Simulation summary

Li2EuGeS4 (I-42m) | rVV10 | spin magnetic moment of Eu 6.76 μ_B
hexagonal Mn5Si3 (P63/mcm) | vdW-DF2 | cell parameter a 7.008 Å | unit-cell edge length c 4.900 Å; vs lab value: a = 6.91, c = 4.81 Å (D8_8)
Na3VB6O13 (P212121) | DFT-PBE (remark: it relaxed far from the starting structure) | volume 11.2 Å3/atom; vs lab value: volume = 10.77 Å³/atom (273 K, diffraction)
FeGe(OH)6 (P1) | r²SCAN+rVV10 | energy of cohesion 4.17 eV per atom
dolerophanite (Cu2O(SO4)) | HSE06+D3 | calculated Eg 3.53 eV
spinel CoCr2O4 (Fd-3m) | DFT (LDA) | E_form -1.80 eV per atom; vs lab value: formation enthalpy = -1438 kJ/mol (298 K)
GdAlO3 perovskite | r²SCAN+D3 | spin magnetic moment of Gd 6.86 μ_B; vs lab value: ordered moment = 6.1 μB (for Gd, below 0.83 of the Néel temperature, neutron diffraction)
Y2C electride (R-3m) | DFT (r2SCAN) | energy of cohesion 5.70 eV per atom
CuCd(SeO3)2 (P21/c) | PBE+D3 | calculated smallest valence-to-conduction band separation at the same k-point 0.93 eV
InCl3 (C2/m) | vdW-DF3-opt2 | cell parameter a 6.427 Å | length of lattice vector b 11.117 Å | unit-cell edge length c 6.249 Å | unit cell parameter beta 109.66 deg; vs lab value: a = 6.415, b = 11.09, c = 6.292 Å (229.99 K, X-ray diffraction, on the paper's own axes)
alpha-CeC2 | AM05 | volume 14.3 Å3/atom; vs lab value: volume = 16.21 Å³/atom (diffraction)
ZnAl2O4 spinel (Fd-3m) | hybrid DFT (HSE06) | volume 9.4 Å3/atom; vs lab value: volume = 9.44 Å³/atom (diffraction)
scacchite (MnCl2) | DFT (LDA) | cell parameter a 3.542 Å | unit-cell edge length c 17.047 Å; vs lab value: a = 3.711 Å (hexagonal)
Cu3Au-type HfRh3 | BEEF-vdW | E_form -0.74 eV per atom
zircon-type ZrSiO4, crystal structure from r2SCAN with D4 dispersion | DFT (r2SCAN) (remark: of the electrons alone, at long wavelengths) | refractive index 1.97 | Δn 0.0508; vs lab value: refractive index = 1.923 (zircon, at 589.3 nm, 293 K), size of the birefringence = 0.055 (zircon, at 589 nm)
KNb3O8 (Cmcm) | r²SCAN0 | cell parameter a 3.775 Å | length of lattice vector b 21.267 Å | unit-cell edge length c 8.899 Å; vs lab value: a = 3.799, b = 21.16, c = 8.903 Å (diffraction, on the paper's own axes)